- intermetallic TaMoW₄ in C2/m, no. 12: N12 DOS within ~0.2 eV of EF 0.415 states/eV per atom
- niobium titanium nitride Nb₂TiN₃ in Immm, no. 71, biaxial ε∥ = +1.5%, (100) plane: r2SCAN longest Nb–neighbour distance in the first coordination sphere 2.236 Å, lattice strain Δd/d0 of the (100) planes -1.160 %
- gallium scandium oxide GaScO₃ in R3m, no. 160, keeping the GaAlO₃ lattice: SCAN computed band gap Eg 3.42 eV
- CTe₁₄ in R3̄m, no. 166: HSE06+D3 strong-absorption onset (α = 10 μm⁻¹) 1.723 eV, power reflection coefficient at 589 nm 33.98 %, refractive index n (λ = 589 nm) 3.629, Im(ñ) at 589 nm 0.750, refractive index n (λ = 193 nm) 1.870, Im(ñ) at 193 nm 1.010
- elemental selenium (Se) in Pnnm, no. 58: r2SCAN+D3(BJ) (remark: doubtful) hole effective mass (harmonic mean over directions) 1.517 m0 [lab value: Se (trigonal, P3121): hole mass 1.4 m_e (density-of-states)]
- Ga₃B₂SbN₃As₃ in P31m, no. 157: MACE-MPA-0 (machine-learned potential) V/N 15.4 Å3/atom
- B1 cadmium(II) selenide, -0.75% axial strain in the [001] direction: OFR2 DOS within ~0.2 eV of EF 0.261 states/eV per atom, average electron speed at the Fermi level 3.584 10⁵ m/s, ΔE vs. the undeformed cell 0.531 meV/atom, uniaxial stress (+ tensile, − compressive) -0.821 GPa
- titanium palladium silicide TiPdSi in Pnma, no. 62: PBEsol a-axis lattice constant 6.285 Å, unit cell dimension b 3.750 Å, lattice constant c 7.355 Å, density 6.987 g cm⁻³, average nearest-neighbor distance 2.471 Å [lab value: a = 6.324, b = 3.779, c = 7.394 Å (quoted from experiment, on the paper's own axes)]
- magnesium zinc mercury selenide Mg₂ZnHgSe₄ in Cm, no. 8, +2% axial strain in the [100] direction: r2SCAN ΔE vs. the undeformed cell 2.098 meV/atom, uniaxial stress (+ tensile, − compressive) 1.310 GPa
- RbAuTeSe₂ in C2/c, no. 15: HSE12 computed lowest direct band-gap energy E_dir 2.374 eV
- LiTaO3 in Pnma, at 6 GPa: HSE06 computed lowest direct band-gap energy E_dir 4.546 eV [lab value: LiTaO3 (R3c) at ambient pressure: smallest direct gap 4.9 eV (298 K)]
- intermetallic Pt₂NiZn in I4/mmm, no. 139, spin-polarized, FM: r2SCAN net magnetic moment μ 0.34 μ_B/atom
- PbZn2O3 in Immm: r2SCAN Hill shear modulus 49.67 GPa, polycrystalline Young's modulus (Hill) 133.2 GPa, ν (Hill average) 0.340, aggregate compressional wave velocity VP 4.916 km/s, isotropic aggregate VS 2.419 km/s
- Li₄Nb₄SO₇ in Cm, no. 8, biaxial ε∥ = +0.75%, (001) plane: r2SCAN electron band mass 2.41 m0
- dipotassium hexaiodoplatinate (K₂PtI₆) in P4/mnc, no. 128: rSCAN V/N 38.9 Å3/atom [lab value: volume 37.90 Å³/atom (diffraction)]
- silver lithium iridium hydride AgLi₂IrH₆ in P3̄m1, no. 164: LDA elastic tensor component C44 -0.52 GPa